* MgSe in P63mc: PET-OMat-S (machine-learned potential) volume 27 Å³/atom
* Al2 Ga1 P3 in P3m1: PBEsol+D3(BJ) volume 20 Å³/atom
* Ag1 Al3 Fe1 Ni3 in P4mm: PET-OMat-S (machine-learned potential) volume 12 Å³/atom
* hexagonal Mg$_{2}$Ni: r2SCAN meta-GGA volume 17 Å³/atom [measured: volume = 17.17 Å³/atom (diffraction)]
* MoW3S8 in R3m, -2.25% biaxial strain in the (0001) plane: PBE+D3(BJ) volume 17 Å³/atom
* TiAg in P-6m2, at 7.5 GPa: PET-OMat-S (machine-learned potential) volume 16 Å³/atom [measured: TiAg (P4/mmm) at ambient pressure: volume = 17.17 Å³/atom (diffraction)]
* Ge2 Hf1 Ni1 Si2 in F222, pressurized to 3 GPa: PET-OMat-S (machine-learned potential) volume 15 Å³/atom
* ordered Hg$_{0.5}$Zn$_{0.5}$S$_{0.75}$Se$_{0.25}$ in P3m1: Stillinger-Weber (force field) volume 23 Å³/atom
* InAl2PAs2 in Imm2, -1.2% biaxial strain in the (010) plane: PET-MAD-S 1.6 (machine-learned potential) volume 23 Å³/atom
* Ge1 Ti1 in F$\bar{4}$3m: DFT (PBE) volume 25 Å³/atom
* Ge4 Ni1 Pt2 Ru1 in Pm: PET-OMat-S (machine-learned potential) volume 16 Å³/atom
* Cu3 S3 Se1 V1 in R3m, biaxial ε$_{∥}$ = +1.5%, (0001) plane: r2SCAN meta-GGA volume 20 Å³/atom